{"formula": "KY2Ti2O5S2", "sg": "P4/mmm", "xc": "r2SCAN", "modulus of rigidity [GPa]": 30.4, "Young's modulus [GPa]": 80.9, "Poisson coefficient": 0.33, "ρ [g/cm3]": 3.72, "bulk modulus (K) [GPa]": 78.2, "elastic anisotropy index Aᵁ": 6.0}
{"formula": "calcite-type VBO3", "sg": "R-3c", "xc": "r2SCAN+U", "modulus of rigidity [GPa]": 96.4, "Young's modulus [GPa]": 250, "Poisson coefficient": 0.30, "ρ [g/cm3]": 4.05, "bulk modulus (K) [GPa]": 198, "elastic anisotropy index Aᵁ": 0.31}
{"formula": "Sc₃RhZn₃Ge₂", "sg": "P6̄2m, no. 189", "xc": "r2SCAN", "modulus of rigidity [GPa]": 54.9, "Young's modulus [GPa]": 141, "Poisson coefficient": 0.28, "ρ [g/cm3]": 6.26, "bulk modulus (K) [GPa]": 106, "elastic anisotropy index Aᵁ": 0.48}
{"formula": "AgMg2InTe4", "sg": "I-42m", "xc": "r2SCAN+rVV10", "modulus of rigidity [GPa]": 13.0, "Young's modulus [GPa]": 35.3, "Poisson coefficient": 0.36, "ρ [g/cm3]": 4.86, "bulk modulus (K) [GPa]": 41.0, "elastic anisotropy index Aᵁ": 0.97}
{"formula": "CsRbMgF₄", "sg": "I4mm, no. 107", "xc": "r2SCAN", "modulus of rigidity [GPa]": 18.2, "Young's modulus [GPa]": 47.3, "Poisson coefficient": 0.30, "ρ [g/cm3]": 4.34, "bulk modulus (K) [GPa]": 37.8, "elastic anisotropy index Aᵁ": 1.7}
{"formula": "SmPt₂Si₂", "sg": "P4/nmm, no. 129", "xc": "r2SCAN", "modulus of rigidity [GPa]": 51.4, "Young's modulus [GPa]": 140, "Poisson coefficient": 0.36, "ρ [g/cm3]": 11.3, "bulk modulus (K) [GPa]": 164, "elastic anisotropy index Aᵁ": 1.7}
{"formula": "ilmenite KSbO₃", "xc": "r2SCAN", "modulus of rigidity [GPa]": 36.9, "Young's modulus [GPa]": 95.4, "Poisson coefficient": 0.29, "ρ [g/cm3]": 4.50, "bulk modulus (K) [GPa]": 70.3, "elastic anisotropy index Aᵁ": 1.5}
{"formula": "Y₃Mg₃PtCu₂", "sg": "P6̄2m, no. 189", "xc": "r2SCAN", "modulus of rigidity [GPa]": 18.9, "Young's modulus [GPa]": 52.0, "Poisson coefficient": 0.37, "ρ [g/cm3]": 5.70, "bulk modulus (K) [GPa]": 69.3, "elastic anisotropy index Aᵁ": 0.65}
{"formula": "Li₂AgSb", "sg": "F4̄3m, no. 216", "xc": "r2SCAN", "modulus of rigidity [GPa]": 24.2, "Young's modulus [GPa]": 62.5, "Poisson coefficient": 0.29, "ρ [g/cm3]": 5.59, "bulk modulus (K) [GPa]": 50.3, "elastic anisotropy index Aᵁ": 6.8}
{"formula": "Ni₂Mn₃Sb(PO₄)₆", "sg": "P1, no. 1", "xc": "r2SCAN+U", "modulus of rigidity [GPa]": 36.6, "Young's modulus [GPa]": 101, "Poisson coefficient": 0.38, "ρ [g/cm3]": 3.73, "bulk modulus (K) [GPa]": 132, "elastic anisotropy index Aᵁ": 3.2}
{"formula": "CaTi₃Bi₄", "sg": "Fmmm, no. 69", "xc": "r2SCAN", "modulus of rigidity [GPa]": 39.6, "Young's modulus [GPa]": 97.7, "Poisson coefficient": 0.23, "ρ [g/cm3]": 8.68, "bulk modulus (K) [GPa]": 61.0, "elastic anisotropy index Aᵁ": 0.13}
{"formula": "tavorite LiFe(PO₄)(OH)", "xc": "r2SCAN+U", "modulus of rigidity [GPa]": 62.2, "Young's modulus [GPa]": 153, "Poisson coefficient": 0.23, "ρ [g/cm3]": 3.31, "bulk modulus (K) [GPa]": 93.4, "elastic anisotropy index Aᵁ": 0.28, "experiment": "density = 3.288 g/cm³ (tavorite)"}
{"formula": "KCd₄V₃O₁₂", "sg": "Cc, no. 9", "xc": "r2SCAN", "modulus of rigidity [GPa]": 23.3, "Young's modulus [GPa]": 64.5, "Poisson coefficient": 0.38, "ρ [g/cm3]": 4.94, "bulk modulus (K) [GPa]": 92.7, "elastic anisotropy index Aᵁ": 3.0, "experiment": "density = 4.95 g/cm³ (distorted scheelite type, single crystal)"}
{"formula": "YNi₂As₂", "sg": "I4/mmm, no. 139", "xc": "r2SCAN", "modulus of rigidity [GPa]": 53.5, "Young's modulus [GPa]": 141, "Poisson coefficient": 0.31, "ρ [g/cm3]": 7.45, "bulk modulus (K) [GPa]": 126, "elastic anisotropy index Aᵁ": 0.41}
{"formula": "Ni3Sn4", "sg": "R-3m", "xc": "r2SCAN", "modulus of rigidity [GPa]": 54.3, "Young's modulus [GPa]": 140, "Poisson coefficient": 0.29, "ρ [g/cm3]": 8.48, "bulk modulus (K) [GPa]": 112, "elastic anisotropy index Aᵁ": 0.26, "experiment": "Ni3Sn4 (C2/m): shear modulus = 50 GPa (293 K, from Young's modulus and Poisson's ratio measured in compression), Young's modulus = 118.4 GPa (polycrystal, ultrasonic pulse-echo), Poisson's ratio = 0.33 (static compression test), density = 8.65 g/cm³ (298 K)"}
{"formula": "ZrW₂O₈", "sg": "P2₁3, no. 198", "xc": "r2SCAN", "modulus of rigidity [GPa]": 32.4, "Young's modulus [GPa]": 87.6, "Poisson coefficient": 0.35, "ρ [g/cm3]": 4.99, "bulk modulus (K) [GPa]": 99.6, "elastic anisotropy index Aᵁ": 0.21, "experiment": "density = 5210 kg/m³, or 5.21 g/cm³ (cubic), bulk modulus = 72.5 GPa (cubic)"}
{"formula": "uklonskovite (NaMg(SO₄)F·2H₂O)", "xc": "r2SCAN", "modulus of rigidity [GPa]": 25.7, "Young's modulus [GPa]": 65.1, "Poisson coefficient": 0.27, "ρ [g/cm3]": 2.44, "bulk modulus (K) [GPa]": 43.8, "elastic anisotropy index Aᵁ": 0.74, "experiment": "density = 2.414 g/cm³ (uklonskovite, calculated from X-ray cell)"}
{"formula": "La₃CuAl₂O₉", "sg": "P3̄m1, no. 164", "xc": "r2SCAN", "modulus of rigidity [GPa]": 129, "Young's modulus [GPa]": 319, "Poisson coefficient": 0.24, "ρ [g/cm3]": 6.78, "bulk modulus (K) [GPa]": 203, "elastic anisotropy index Aᵁ": 0.04}
{"formula": "C12H24Cl2CuN4O18Sr2", "sg": "P-1", "xc": "r2SCAN+rVV10", "modulus of rigidity [GPa]": 9.8, "Young's modulus [GPa]": 25.7, "Poisson coefficient": 0.31, "ρ [g/cm3]": 2.15, "bulk modulus (K) [GPa]": 20.9, "elastic anisotropy index Aᵁ": 1.4}
{"formula": "CaMgS₂", "sg": "P4/mmm, no. 123", "xc": "r2SCAN", "modulus of rigidity [GPa]": 47.6, "Young's modulus [GPa]": 116, "Poisson coefficient": 0.22, "ρ [g/cm3]": 2.59, "bulk modulus (K) [GPa]": 68.3, "elastic anisotropy index Aᵁ": 0.08}
{"formula": "Nb₃Au₂", "sg": "I4/mmm, no. 139", "xc": "r2SCAN", "modulus of rigidity [GPa]": 40.5, "Young's modulus [GPa]": 113, "Poisson coefficient": 0.40, "ρ [g/cm3]": 12.7, "bulk modulus (K) [GPa]": 187, "elastic anisotropy index Aᵁ": 12}
{"formula": "Hf2IrIn", "sg": "P4/mmm", "xc": "r2SCAN", "modulus of rigidity [GPa]": 71.4, "Young's modulus [GPa]": 183, "Poisson coefficient": 0.28, "ρ [g/cm3]": 14.2, "bulk modulus (K) [GPa]": 140, "elastic anisotropy index Aᵁ": 0.08}
{"formula": "EuCrO4", "sg": "I41/amd", "xc": "r2SCAN", "modulus of rigidity [GPa]": 33.9, "Young's modulus [GPa]": 90.4, "Poisson coefficient": 0.33, "ρ [g/cm3]": 5.20, "bulk modulus (K) [GPa]": 89.4, "elastic anisotropy index Aᵁ": 5.0}
{"formula": "Hf₃CoN", "sg": "Cmcm, no. 63", "xc": "r2SCAN", "modulus of rigidity [GPa]": 107, "Young's modulus [GPa]": 268, "Poisson coefficient": 0.25, "ρ [g/cm3]": 13.1, "bulk modulus (K) [GPa]": 180, "elastic anisotropy index Aᵁ": 0.14}